First-principles data

formula  space group  functional  result  measured
Ti6CS2  C2/m  DFT (r2SCAN)  Fermi-level density of states 0.62 per eV per atom  -
TiNb6Mo2  #12  DFT (r2SCAN)  optical dielectric constant (real part, 633 nm) -4.1; ε″(633 nm) 24  -
KAuI2Br2  P21/c  r2SCAN+rVV10  average volume per atom 35 Å^3/atom  -
NaAm3TaO6  #167  DFT (r2SCAN)  average volume per atom 14 Å^3/atom  -
Ni2IrSb  #123  DFT (r2SCAN)  interband ε2 at 3 eV 15; interband ε2 at 5 eV 8.3  -
Sr6Au2In  Immm  DFT (r2SCAN)  PDOS(EF) of strontium 4d orbitals per eV per atom of Sr 0.67; PDOS(EF) of gold 5d orbitals per eV per atom of Au 0.041; PDOS(EF) of indium 5s orbitals per eV per atom of In 0.026; PDOS(EF) of indium 5p orbitals per eV per atom of In 1.16  -
IrPd5  #187  DFT (r2SCAN)  L* value 85; CIELAB a* (+ red, − green) 2; CIELAB b* 1; C* 2  -
Ca6In5Sn  #65  DFT (r2SCAN)  Fermi-level density of states 0.45 per eV per atom  -
Hg3Te2I2  #15  r2SCAN+rVV10  average volume per atom 35 Å^3/atom  volume 34.77 Å³/atom (diffraction)
Lu4Po3S4  #12  r2SCAN+rVV10  average Bader volume per Lu atom 14.7 Å3; average Bader volume per Po atom 41.6 Å3; average Bader volume per S atom 27.1 Å3  -
SrY2Se4  #62  r2SCAN+rVV10  linear pressure coefficient of Eg -56.7 meV/GPa; computed V(dE_g/dV) 3.16 eV; computed direct-gap volume deformation potential aV 3.16 eV; bulk modulus B 55.6 GPa  -
NaMnCl3  #148  r2SCAN+U  bulk modulus B 31 GPa  -
Y3Rh8Zn  R3m  DFT (r2SCAN)  interband ε2 at 0.5 eV 95; interband ε2 at 0.75 eV 71; interband ε2 at 1 eV 61; interband ε2 at 1.25 eV 46; interband ε2 at 1.5 eV 40; interband ε2 at 2 eV 28  -
La2CuPuS5  #36  DFT (r2SCAN)  average Bader volume per La atom 20.7 Å3; average Bader volume per Cu atom 12.9 Å3; average Bader volume per Pu atom 20.0 Å3; average Bader volume per S atom 25.7 Å3  -
RhPd3  #221  DFT (r2SCAN)  interband ε2 at 3 eV 11; interband ε2 at 5 eV 4.8  -
Ba3Zn11  #71  DFT (r2SCAN)  ⟨q_Bader⟩(Ba) 1.17 e; ⟨q_Bader⟩(Zn) -0.32 e  -